AlB3Sb4 (P-6m2, no. 187) by PBE+D3(BJ) → density 4.689 g/cm³, mean distance to the nearest neighbour 2.290 Å, lattice constant a 3.950 Å, lattice constant c 14.32 Å, mean distance from the Sb site to its 3 nearest neighbours 2.290 Å
InB6Sb7 (R3m, no. 160) by PBE → density 5.846 g/cm³, mean distance to the nearest neighbour 2.330 Å, lattice constant a 3.688 Å, lattice constant c 74.66 Å, mean distance from the B site to its 4 nearest neighbours 2.275 Å
YGa3N4 (P-43m, no. 215) by PBEsol → density 5.717 g/cm³, mean distance to the nearest neighbour 2.008 Å, lattice constant a 4.685 Å, mean distance from the Y site to its 4 nearest neighbours 2.179 Å
WReS2Se2 (P3m1, no. 156) by PBE+D3(BJ) → density 8.961 g/cm³, mean distance to the nearest neighbour 2.442 Å, lattice constant a 3.189 Å, lattice constant c 12.46 Å, mean distance from the Re site to its 6 nearest neighbours 2.471 Å
Tl2Ru (I4_1/amd, no. 141) by PBE → density 11.13 g/cm³, mean distance to the nearest neighbour 2.693 Å, lattice constant a 5.378 Å, lattice constant c 10.52 Å, mean distance from the Tl site to its 10 nearest neighbours 3.414 Å
GeZrCSn (R3m, no. 160) by rVV10 → density 5.545 g/cm³, mean distance to the nearest neighbour 2.357 Å, lattice constant a 3.801 Å, lattice constant c 21.15 Å, mean distance from the Zr site to its 3 nearest neighbours 2.255 Å
NaCl-type mercury(II) telluride by PBEsol → density 10.08 g/cm³, mean distance to the nearest neighbour 3.001 Å, lattice constant a 6.002 Å, mean distance from the Hg site to its 6 nearest neighbours 3.001 Å; vs experiment: HgTe (F-43m): density = 8.17 g/cm³
tetragonal ferrous telluride (P4/nmm, no. 129) by rev-vdW-DF2 → density 7.204 g/cm³, mean distance to the nearest neighbour 2.566 Å, lattice constant a 3.618 Å, lattice constant c 6.463 Å, mean distance from the Te site to its 4 nearest neighbours 2.573 Å; vs experiment: density = 6.8 g/cm³, a = 3.821, c = 6.269 Å (tetragonal)
Cr2YB6 (Immm, no. 71) by r²SCAN → density 5.233 g/cm³, mean distance to the nearest neighbour 1.933 Å, lattice constant a 3.064 Å, lattice constant b 6.458 Å, lattice constant c 8.267 Å, mean distance from the Y site to its 26 nearest neighbours 3.011 Å
MgAgSb (F-43m), +2.4% biaxial strain in the (001) plane by PBEsol → density 6.133 g/cm³, mean distance to the nearest neighbour 2.818 Å, shortest distance from Sb to its first shell of neighbours 2.818 Å, longest distance from Sb to its first shell of neighbours 2.818 Å, strain normal to the (001) plane -3.213 %
Zn2Na4CS2 (P4/mmm, no. 123) by PBE → density 2.905 g/cm³, mean distance to the nearest neighbour 2.560 Å, lattice constant a 4.482 Å, lattice constant c 8.503 Å, mean distance from the Zn site to its 2 nearest neighbours 2.241 Å
GeSc2Te4 (I-4m2) by PBEsol → density 5.709 g/cm³, mean distance to the nearest neighbour 2.882 Å, lattice constant a 5.826 Å, lattice constant c 11.53 Å, mean distance from the Sc site to its 6 nearest neighbours 2.901 Å
Ga2RbCsBrCl5 (Imm2, no. 44) by PBEsol → density 3.630 g/cm³, mean distance to the nearest neighbour 2.697 Å, lattice constant a 7.275 Å, lattice constant b 7.316 Å, lattice constant c 10.57 Å, mean distance from the Ga site to its 6 nearest neighbours 2.601 Å
CsNaCl2 (R-3m) by PBE → density 2.902 g/cm³, mean distance to the nearest neighbour 3.093 Å, lattice constant a 4.446 Å, lattice constant c 22.74 Å, mean distance from the Cs site to its 6 nearest neighbours 3.429 Å
tungsten(VI) sulfide (WS3) (P4/ncc, no. 130) by PBEsol → density 4.822 g/cm³, mean distance to the nearest neighbour 2.195 Å, lattice constant a 5.790 Å, lattice constant c 11.51 Å, mean distance from the S site to its first shell of neighbours 2.263 Å
Al2PCl (R-3m, no. 166) by PBE → density 2.530 g/cm³, mean distance to the nearest neighbour 2.622 Å, lattice constant a 3.746 Å, lattice constant c 19.51 Å, mean distance from the Al site to its 3 nearest neighbours 2.526 Å
CrWTe4 (P-6m2, no. 187) by rev-vdW-DF2 → density 8.088 g/cm³, mean distance to the nearest neighbour 2.712 Å, lattice constant a 3.580 Å, lattice constant c 13.80 Å, mean distance from the Te site to its 3 nearest neighbours 2.712 Å
SnCe3 (Pm-3m, no. 221) by PBE → density 8.093 g/cm³, mean distance to the nearest neighbour 3.394 Å, lattice constant a 4.800 Å, mean distance from the Ce site to its 12 nearest neighbours 3.394 Å; vs experiment: a = 4.927 Å (diffraction)
Hf3SiO8 (C2/m, no. 12) by PBEsol → density 8.477 g/cm³, mean distance to the nearest neighbour 1.918 Å, lattice constant a 9.224 Å, lattice constant b 6.212 Å, lattice constant c 4.728 Å, β of the conventional cell 90.31 °
CuInO (Cmme, no. 67) by PBEsol → density 6.319 g/cm³, mean distance to the nearest neighbour 1.992 Å, lattice constant a 5.945 Å, lattice constant b 8.502 Å, lattice constant c 4.042 Å, mean distance from the In site to its 2 nearest neighbours 2.337 Å
rocksalt lanthanum monoarsenide by PBEsol → density 6.240 g/cm³, mean distance to the nearest neighbour 3.053 Å, lattice constant a 6.105 Å, mean distance from the As site to its 6 nearest neighbours 3.053 Å; vs experiment: a = 6.167 Å
MgPbSSe (Pmm2, no. 25) by r²SCAN → density 4.675 g/cm³, mean distance to the nearest neighbour 2.603 Å, lattice constant a 4.228 Å, lattice constant b 4.476 Å, lattice constant c 6.429 Å, mean distance from the Mg site to its 4 nearest neighbours 2.541 Å
ε-ZrH2 (I4/mmm) by PBEsol → density 5.781 g/cm³, mean distance to the nearest neighbour 2.065 Å, lattice constant a 3.516 Å, lattice constant c 4.332 Å, mean distance from the Zr site to its 8 nearest neighbours 2.065 Å; vs experiment: density = 5.6 g/cm³ (298 K), a = 3.52, c = 4.45 Å (tetragonal)
Hf3TiO8 (P4/mmm) by PBE → density 9.236 g/cm³, mean distance to the nearest neighbour 2.174 Å, lattice constant a 3.563 Å, lattice constant c 10.07 Å, mean distance from the Ti site to its 8 nearest neighbours 2.150 Å
Sn2SSe (R-3m, no. 166) by PBE → density 5.482 g/cm³, mean distance to the nearest neighbour 2.958 Å, lattice constant a 4.212 Å, lattice constant c 20.61 Å, mean distance from the Sn site to its 6 nearest neighbours 2.978 Å
MgCdSe2 (P3m1, no. 156) by PBE → density 4.308 g/cm³, mean distance to the nearest neighbour 2.623 Å, lattice constant a 4.324 Å, lattice constant c 7.016 Å, mean distance from the Se site to its 4 nearest neighbours 2.643 Å
ScAlSi2O7 (C2, no. 5) by PBEsol → density 3.480 g/cm³, mean distance to the nearest neighbour 1.693 Å, lattice constant a 6.267 Å, lattice constant b 8.136 Å, lattice constant c 4.593 Å, β of the conventional cell 102.0 °
Sr2TiBiO6 (P4/mmm) by PBEsol → density 6.274 g/cm³, mean distance to the nearest neighbour 2.149 Å, lattice constant a 4.120 Å, lattice constant c 8.234 Å, mean distance from the Ti site to its 6 nearest neighbours 2.003 Å
PdPt2Fe (P4/mmm, no. 123) by PBEsol (remark: not the ground state) → density 16.14 g/cm³, mean distance to the nearest neighbour 2.717 Å, lattice constant a 3.850 Å, lattice constant c 3.834 Å, mean distance from the Pd site to its 12 nearest neighbours 2.719 Å
InAgAu4La2 (R-3m, no. 166) by PBE → density 11.30 g/cm³, mean distance to the nearest neighbour 3.022 Å, lattice constant a 4.939 Å, lattice constant c 26.87 Å, mean distance from the In site to its 14 nearest neighbours 3.356 Å
AlGa2YN4 (P2/m, no. 10) by LDA → density 6.290 g/cm³, mean distance to the nearest neighbour 2.073 Å, lattice constant a 5.221 Å, lattice constant b 3.121 Å, lattice constant c 5.296 Å, β of the conventional cell 107.7 °
WTiSSe3 (P3m1) by PBE+D3(BJ) → density 7.025 g/cm³, mean distance to the nearest neighbour 2.499 Å, lattice constant a 3.314 Å, lattice constant c 12.44 Å, mean distance from the Ti site to its 6 nearest neighbours 2.528 Å